Computed values

With MACE-MPA-0 (machine-learned potential), we obtain for Si2Ge3C (Imm2) (under biaxial strain of +0.5% in the (001) plane) an atomic volume of 17.8 Å³/atom. With vdW-DF-cx, we obtain for ordered HgSe0.75S0.25 (Amm2) an atomic volume of 30.2 Å³/atom. With r2SCAN meta-GGA, we obtain for AuNb2C (R-3m) an atomic volume of 15.0 Å³/atom. With MACE-MPA-0 (machine-learned potential), we obtain for BeHg5Se2Te4 (P3m1) an atomic volume of 32.5 Å³/atom. With r2SCAN+D3(BJ), we obtain for ordered In0.5Al0.5S0.5Se0.5 (Pm) an atomic volume of 25.6 Å³/atom. Calculations on PdPtZrY (F-43m) with DFT (PBEsol) yield an atomic volume of 19.3 Å³/atom. With r2SCAN meta-GGA, we obtain for ordered Mg0.5Zn0.5GeAs2 (I-4) an atomic volume of 23.6 Å³/atom. Calculations on ZnCd5Se2Te4 (P3m1) with DFT (PBEsol) yield an atomic volume of 31.0 Å³/atom. With non-SCC DFTB (tight binding), we obtain for zincblende boron nitride (-1% [001] uniaxial strain) an atomic volume of 6.3 Å³/atom. As measured, unstrained BN (F-43m) has a volume of 5.91 Å³/atom (diffraction). With r2SCAN meta-GGA, we obtain for Mg3Hg2ZnTe6 (P3m1) an atomic volume of 33.5 Å³/atom. With DFT (PBEsol), we obtain for ordered Mg0.5Cd0.5Ga2O4 (F-43m) an atomic volume of 11.0 Å³/atom. With PET-OMat-S (machine-learned potential), we obtain for InCu4Mn (F-43m) (+3% [110] uniaxial strain) an atomic volume of 14.3 Å³/atom. With SevenNet-l3i5 (machine-learned potential), we obtain for Ru3Ir (P63/mmc) an atomic volume of 14.1 Å³/atom. Calculations on Sr3Ca3SiS8 (R-3m) with DFT (PBEsol) yield an atomic volume of 24.8 Å³/atom. With MS-B86bl, we obtain for nickel carbide (R-3c) an atomic volume of 9.6 Å³/atom. Calculations on ordered BeCd0.25Zn0.75Se2 (P3m1) with DFT (PBEsol) yield an atomic volume of 20.2 Å³/atom. Calculations on MnP-type NiSi (Pnma) (+1% biaxial strain in the (100) plane) with r2SCAN meta-GGA yield an atomic volume of 12.0 Å³/atom. As measured, unstrained NiSi (Pnma) has a volume of 12.09 Å³/atom (diffraction). Calculations on ordered HgSn0.5Ge0.5P2 (I-4) with HSE06 hybrid DFT yield an atomic volume of 23.8 Å³/atom. With rMS-RPBEl, we obtain for NbFrN2 (Fd-3m) an atomic volume of 22.5 Å³/atom. Calculations on InSc5 (P-62m) with PET-OMat-S (machine-learned potential) yield an atomic volume of 23.9 Å³/atom. Calculations on SnPb3MgSe5 (R3m) with DFT (PBEsol) yield an atomic volume of 26.4 Å³/atom. Calculations on Al3Rh2Mn (P4/mmm) (under biaxial strain of -1.5% in the (001) plane) with HSE06 hybrid DFT yield an atomic volume of 13.5 Å³/atom. Calculations on Ga2GeSe (I-42d) with BEEF-vdW yield an atomic volume of 25.5 Å³/atom. With PET-OMat-S (machine-learned potential), we obtain for ordered AlP0.5Sb0.5 (C2/m) an atomic volume of 19.8 Å³/atom.